Simulation summary

compound & space group & system & expt. & method & remark & result \\
\hline
L10 VIr & P4/mmm & Nb substituting for Ir, 1 in 16 & - & PBEsol & - & N(E) within ~0.4 eV of EF 0.958 states/eV per atom \\
In7N2P2Sb3 & R3m, No. 160 & - & - & AM05 & - & N(E) within ~0.4 eV of EF 0.134 states/eV per atom \\
Zr4AuIn3 & P4/mmm, No. 123 & - & - & r²SCAN+SOC & - & N(E) within ~0.4 eV of EF 0.620 states/eV per atom \\
CaYAuAg & F-43m & Cd substituting for Au, 1 in 8 & - & r²SCAN & - & N(E) within ~0.4 eV of EF 0.644 states/eV per atom \\
NbW3Se5Te3 & Cm & neutral Te vacancy (site 3 of 3), 24-atom cell & - & r²SCAN-L & - & N(E) within ~0.4 eV of EF 0.382 states/eV per atom \\
Pt5CdSi & P4/mmm, No. 123 & - & - & rMS-RPBEl & - & N(E) within ~0.4 eV of EF 0.638 states/eV per atom \\
Sr2Au3Ga & Pmm2, No. 25 & aluminum-on-gallium substitution, 1 in 4 & - & r²SCAN & - & N(E) within ~0.4 eV of EF 0.501 states/eV per atom \\
cubic perovskite BaMoO3 & Pm-3m, No. 221 & manganese-on-molybdenum substitution, 1 in 8 & - & EV93 & - & N(E) within ~0.4 eV of EF 0.374 states/eV per atom; total spin magnetic moment of the cell 6.709 μ_B; largest atomic spin magnetic moment 4.251 μ_B \\
Lu2SeS & P4/mmm, No. 123 & - & - & r²SCAN & - & N(E) within ~0.4 eV of EF 0.403 states/eV per atom; Voigt–Reuss–Hill shear modulus 40.36 GPa; Hill-averaged Young's modulus 106.8 GPa; mixing enthalpy with respect to Fm-3m LuS and Fm-3m LuSe 28.25 meV per atom; Poisson's ratio νH in the Hill approximation 0.324 \\
SrNiCuSi & P-6m2 & neutral Ni-on-Cu antisite, 32-atom cell & - & PBEsol & - & N(E) within ~0.4 eV of EF 0.501 states/eV per atom \\
IrNiGe2Si2 & R-3m, No. 166 & bismuth-on-germanium substitution, 1 in 8 & - & HISS & - & N(E) within ~0.4 eV of EF 0.179 states/eV per atom \\
Ta2Ru5Co & P4/mmm, No. 123 & niobium-on-tantalum substitution (next to 4 Co and 8 Ru), 12.5% Nb & - & PBEsol & - & N(E) within ~0.4 eV of EF 1.118 states/eV per atom \\
Mo2IrRh & Pmm2, No. 25 & - & - & PBEsol & - & N(E) within ~0.4 eV of EF 0.751 states/eV per atom \\
Rb2OsF6 & P-3m1, No. 164 & neutral fluorine interstitial, 27-atom cell & - & PBEsol & - & N(E) within ~0.4 eV of EF 0.417 states/eV per atom; spin polarization P close to the Fermi level -84.48 %; total spin magnetic moment of the cell 5 μ_B; largest atomic spin magnetic moment 1.212 μ_B \\
Ag5BiTe6 & C2/m, No. 12 & neutral silver-on-tellurium antisite (site 2 of 2), 36-atom cell & - & HISS & - & N(E) within ~0.4 eV of EF 0.405 states/eV per atom \\
Ba3Pt7Cu2 & R-3m & - & - & HSE06 & - & N(E) within ~0.4 eV of EF 0.267 states/eV per atom \\
Mg2Y & I41/amd, No. 141 & zirconium-on-yttrium substitution, 1 in 8 & - & r²SCAN+SOC & - & N(E) within ~0.4 eV of EF 0.864 states/eV per atom \\
Pt2PdGe & Fmmm, No. 69 & - & - & r²SCAN & - & N(E) within ~0.4 eV of EF 0.325 states/eV per atom \\
MgFe6Ge6 & P6/mmm, No. 191 & - & ordered moment = 1.59 μB (for Fe, powder neutron diffraction) & LDA & - & N(E) within ~0.4 eV of EF 0.716 states/eV per atom; spin polarization P close to the Fermi level -27.66 %; largest atomic spin magnetic moment 2.043 μ_B \\
Ta3W4Cr & P4/mmm & - & - & r²SCAN & - & N(E) within ~0.4 eV of EF 0.554 states/eV per atom \\
Mg2NiAl3 & P63/mmc, No. 194 & neutral aluminum vacancy defect, 36-atom cell & - & PBEsol & - & N(E) within ~0.4 eV of EF 0.342 states/eV per atom \\
CaPt2AuO6 & C2/m, No. 12 & - & - & HSE06 & - & N(E) within ~0.4 eV of EF 0.189 states/eV per atom \\
ZrNb5N6 & P-6m2 & - & - & r²SCAN & - & N(E) within ~0.4 eV of EF 0.237 states/eV per atom \\
HfFePd6 & P4/mmm, No. 123 & neutral palladium-on-hafnium antisite, 32-atom cell & - & r²SCAN & - & N(E) within ~0.4 eV of EF 0.667 states/eV per atom; spin polarization P close to the Fermi level -17.09 %; total spin magnetic moment of the cell 17.27 μ_B; largest atomic spin magnetic moment 3.639 μ_B \\
MnFeGa12 & Amm2, No. 38 & silicon-on-gallium substitution (next to 1 Fe and 10 Ga), 1 in 24 & - & r²SCAN & doubtful: the cells may differ in a second way, such as a distortion that only some of them made, so their differences needn't come from the stated change & N(E) within ~0.4 eV of EF 0.326 states/eV per atom \\
Sc5As4Se & Immm, No. 71 & - & - & r²SCAN & - & N(E) within ~0.4 eV of EF 0.223 states/eV per atom \\
PdIn6 & P4/mmm, No. 123 & neutral indium interstitial, 28-atom cell & - & r²SCAN & - & N(E) within ~0.4 eV of EF 0.426 states/eV per atom \\
LaFeIn5 & P4/mmm, No. 123 & - & - & HSE06 & not the ground state; doubtful: the cells may be in different spin or electronic states, so their differences needn't come from the stated change & N(E) within ~0.4 eV of EF 0.460 states/eV per atom; spin polarization P close to the Fermi level -14.27 %; largest atomic spin magnetic moment 3.035 μ_B \\
Ca4Al3Si & Pmm2, No. 25 & - & - & r²SCAN & - & N(E) within ~0.4 eV of EF 0.513 states/eV per atom \\
Mn3AlB4 & Pmmm, No. 47 & - & - & GAM & - & N(E) within ~0.4 eV of EF 0.497 states/eV per atom; spin polarization P close to the Fermi level 20.03 %; largest atomic spin magnetic moment 2.040 μ_B \\
Ca5InGa2 & I4/mcm & Zn substituting for Ga, 25% Zn & - & PBEsol & - & N(E) within ~0.4 eV of EF 0.873 states/eV per atom \\
WVS2Se2 & P1, No. 1 & arsenic-on-sulfur substitution (site 4 of 4), 1 in 8 & - & rev-vdW-DF2 & doubtful: the cell may not be fully relaxed & N(E) within ~0.4 eV of EF 0.603 states/eV per atom \\